InGaAl₂N₄ (space group Pm, monoclinic) (-1.2% (010) biaxial strain) was studied in PET-MAD-S 1.6 (machine-learned potential), where its volume equals 11.7 A^3/atom.

MoReS₃Se (space group P3m1, trigonal) (-1.5% (0001) biaxial strain) was studied in r2SCAN+rVV10, where its density of states N(E) averaged over approximately EF ± 0.2 eV equals 0.334 states/eV per atom.

Within PBE, rhombohedral BiFeO₃ (-1.5% (0001) biaxial strain) (remark: doubtful) is found to have an electron effective mass m* of 6.76 m₀.

SrMg2In (space group P4/mmm) was studied in PET-MAD-S 1.6 (machine-learned potential) (remark: doubtful: it relaxed to a cell whose proportions differ from the given one's by over 8%), where its volume equals 28.7 A^3/atom.

Within optB88-vdW, FeCoPtNi (space group Pmmm, orthorhombic) is found to have a magnetization M of 1.36 μB per atom. As measured, Fe0.25Co0.25Ni0.25Pt0.25 (alloy, Fm-3m) has a saturation moment per atom of 1.456 μB (50 K, isothermal magnetization curve).

Within r2SCAN+D4, CuAl3 (space group C2/m) is found to have a density of states N(E) averaged over approximately EF ± 0.2 eV of 0.322 states/eV per atom and a mean magnitude of the group velocity on the Fermi surface of 11.42 10⁵ m/s.

HfNiSi (space group F-43m) (-3% biaxial strain in the (001) plane) was studied in PBEsol (remark: doubtful), where its mean electronic dielectric constant ε∞ equals 19.85 and its isotropically averaged refractive index n(λ → ∞) equals 4.455.

BAlNP (space group R3m) (+2% biaxial strain in the (0001) plane) was studied in SevenNet-l3i5 (machine-learned potential), where its volume equals 11.8 A^3/atom.